First-principles data

1. InAlSb2 (R-3m): LDA density of states within about 0.2 eV of the Fermi level 0.572 states/eV per atom, mean Fermi velocity 7.860 10⁵ m/s
2. cadmium monosulfide (P6_3mc): r2SCAN hole mass (harmonic mean over directions) 0.373 m_e; vs experiment: CdS (phase not stated): hole mass 0.8 m_e (weighted average)
3. cubic inverse perovskite Ba3NSb: PBE (remark: without LO-TO splitting) highest zone-center phonon frequency 111 cm-1
4. Hg4SeTe2S (P1): PBEsol energy relative to the Pm order with 46% unlike pairs 4.700 meV/atom
5. hafnium germanate (P-4m2), lattice fixed to that of HfZrO4: B3LYP calculated band gap 1.68 eV
6. TaVO5 (P2/m), pressurized to 20 GPa: BLYP calculated band gap 0.59 eV
7. niobium monoarsenide (I4_1md), biaxial ε_∥ = +2.4%, (001) plane: r2SCAN calculated band gap 0.00 eV; vs experiment: unstrained NbAs (I41md): band gap 0 eV (a metal, no gap)
8. t-zirconium(IV) oxide: PBEsol+SOC calculated band gap 3.98 eV; vs experiment: band gap 5.8 eV (tetragonal)
9. SnSiC2 (P3m1), P3m1 order with 12% unlike pairs: HSE06 calculated band gap 1.79 eV
10. InPb2NbO6 (P4/mmm): SevenNet-0 (machine-learned potential) volume 14.4 Å³/atom
11. SnZn5S6 (P3m1): r2SCAN calculated band gap 0.48 eV
12. Ge3Si13 (Pm), biaxial ε_∥ = -1.5%, (001) plane: PET-OMat-S (machine-learned potential) volume 20.5 Å³/atom
13. Ca2P (R-3m): PBE+D3(BJ) density of states within about 0.2 eV of the Fermi level 0.682 states/eV per atom, mean Fermi velocity 2.769 10⁵ m/s, Drude plasma energy (mean over directions) 2.221 eV, Drude plasma energy (in the basal plane) 2.384 eV, Drude plasma energy (along c) 1.854 eV, resistivity times mean free path, ρλ (mean over directions) 31.69 10⁻¹⁶ Ω m²
14. high-temperature hexagonal caesium copper trichloride, pressurized to 0.5 GPa: PBE change in volume -3.193 %
15. Sn2Cd2Se3Te (Pmmm), biaxial ε_∥ = +2.25%, (001) plane: PBE density of states within about 0.2 eV of the Fermi level 0.194 states/eV per atom, energy relative to the unstrained cell 6.555 meV/atom, mean in-plane stress, positive in tension 1.729 GPa
16. In5P3As2 (I-4m2): MACE-MPA-0 (machine-learned potential) shear modulus (Hill average) 25.44 GPa, Young's modulus (Hill average) 67.23 GPa, elastic constant C11 103.1 GPa, elastic constant C12 32.98 GPa, elastic constant C13 52.00 GPa, elastic constant C33 84.12 GPa